Simulation summary

MnFePtNi$_5$ in Amm2
functional: r²SCAN
incompressibility: 202 GPa

Ti$_4$Ir$_2$Si$_3$Ge in Imma
functional: PET-OMat-S (machine-learned potential)
incompressibility: 171 GPa

HgGaSbTe in R3m
functional: r²SCAN
incompressibility: 45 GPa

ErNiSb in F-43m, in the unit cell of ErNiBi
functional: r²SCAN
incompressibility: 73 GPa

Pb2Mg2S3Se in R3m
functional: MACE-MPA-0+D3(BJ) (machine-learned potential)
incompressibility: 63 GPa

W$_2$CoPt$_2$Ni in P4mm, in the unit cell of Fe$_2$CoPt$_2$Ni
functional: r²SCAN
incompressibility: 377 GPa

Ti$_2$Fe$_2$Ir$_2$AlGa in P-4m2
functional: r²SCAN
incompressibility: 233 GPa

Pd$_3$Zn$_8$ in C2/m
functional: r²SCAN
incompressibility: 132 GPa

In$_4$AlAs$_4$Sb in Imm2
functional: r²SCAN
incompressibility: 57 GPa

Mg$_3$PN$_3$ in P6$_3$/mmc
functional: r²SCAN
incompressibility: 106 GPa

Ag$_3$PSe$_4$ in Pmn2$_1$
functional: r²SCAN
incompressibility: 42 GPa

InAl$_5$As$_4$Sb$_2$ in P3m1
functional: SOGGA
incompressibility: 62 GPa

AuZn in P2$_1$/m
functional: r²SCAN
incompressibility: 131 GPa
experiment: AuZn (Pm-3m): bulk modulus 138.4 GPa (single crystal, from measured elastic constants)

Ti$_3$ZrBi$_2$P$_2$ in P-6m2, 23% unlike-species pairs, P3m1 ordering
functional: PET-OMat-S (machine-learned potential)
incompressibility: 101 GPa

Al$_2$PoTe$_2$ in Imm2
functional: HSE
incompressibility: 23 GPa

Hg$_3$STe$_2$ in P3m1
functional: PET-OMAD-S (machine-learned potential)
incompressibility: 44 GPa

Nb2V3Mo2 in R-3m
functional: GGA-PBEsol
incompressibility: 213 GPa

Y$_3$Ga$_7$ in Cmmm
functional: PET-MAD-S 1.6 (machine-learned potential)
incompressibility: 59 GPa

FeAg$_3$ in Pm-3m
functional: WC
remark: not the ground state
incompressibility: 121 GPa

LuAg2 in P6/mmm
functional: HSE
incompressibility: 71 GPa

MoP in P6$_3$/mmc
functional: PET-OMat-S (machine-learned potential)
incompressibility: 196 GPa
experiment: MoP (WC-type hexagonal, P-6m2): bulk modulus 213 GPa (powder, 300 K, high-pressure synchrotron XRD)

MnRh$_2$In$_4$ in P4/mmm
functional: MACE-MPA-0 (machine-learned potential)
incompressibility: 94 GPa

Zr$_5$Mo$_2$ in I4/mmm
functional: PET-OMat-S (machine-learned potential)
incompressibility: 107 GPa

Pd$_2$PtCd$_2$O$_8$ in C2/m
functional: MACE-MPA-0 (machine-learned potential)
incompressibility: 98 GPa

SnCu2SbBi2 in Cm
functional: PET-MAD-S 1.6 (machine-learned potential)
incompressibility: 60 GPa

MgCdSTe in R3m
functional: r²SCAN
incompressibility: 47 GPa

KNaCu$_2$S$_2$ in Pnnm
functional: PET-OMat-S (machine-learned potential)
incompressibility: 45 GPa

LiCu$_3$ in Pm-3m
functional: GGA-PBEsol
incompressibility: 112 GPa

ZnSnCl$_6$ in R-3
functional: PET-MAD-S 1.6 (machine-learned potential)
incompressibility: 35 GPa

LaCuS$_3$ in R-3c
functional: MACE-MPA-0 (machine-learned potential)
incompressibility: 91 GPa

CdYCu4 in F-43m
functional: PET-MAD-S 1.6 (machine-learned potential)
incompressibility: 98 GPa

Y5Sc3Bi6As2 in R-3m
functional: PET-OMAD-S+D3(BJ) (machine-learned potential)
incompressibility: 73 GPa